C15 YbCo2: theory against experiment

Lattice constant a. Measurements give 7.114 Å (polycrystal, powder X-ray diffraction). Calculations give 7.004 Å with DFT-PBEsol.

Volume. Experiment gives 15.04 Å³/atom (diffraction). Calculations give 14.95 Å³/atom with DFT (r2SCAN), 16.76 Å³/atom with hybrid DFT (HSE06) and 14.99 Å³/atom with SevenNet-0 (machine-learned potential).